The (100) surface of Ga3PAs2 [Imm2] (7.9 Å film) was studied in HSE06@PBE, where its calculated bandgap equals 1.72 eV.
Within LDA, the (001) surface of MgO [Fm-3m] (10.5 Å film) is found to have a calculated bandgap of 4.06 eV. In experiments on bulk MgO (Fm-3m), the band gap is 7.8 eV.
Within HSE06@PBE, Zn$_{3}$SeTe$_{2}$(11-20) surface [P3m1] (8.4-Å-thick slab) is found to have a calculated bandgap of 2.61 eV.
carbon(111) surface [Fd-3m] (12.3 Å film with H-terminated surfaces) was studied in r²SCAN, where its calculated bandgap equals 3.15 eV. Experimentally, bulk C (diamond, Fd-3m) has a band gap of 5.45 eV.